Crystal  Symmetry  Method  Mean atomic volume [Å^3/atom]  experiment
β1-PdZn  -  PET-MAD-S 1.6 (machine-learned potential)  14  volume = 14.06 Å³/atom (diffraction)
Cd3ZnSe4  P-43m  PBEsol+D3  26  -
copper thallium telluride (Cu2TlTe2)  I4/mmm, No. 139  DFT (PBE)  25  -
gallium aluminum oxide (Ga3AlO6)  Cm, No. 8  MACE-MPA-0 (machine-learned potential)  11  -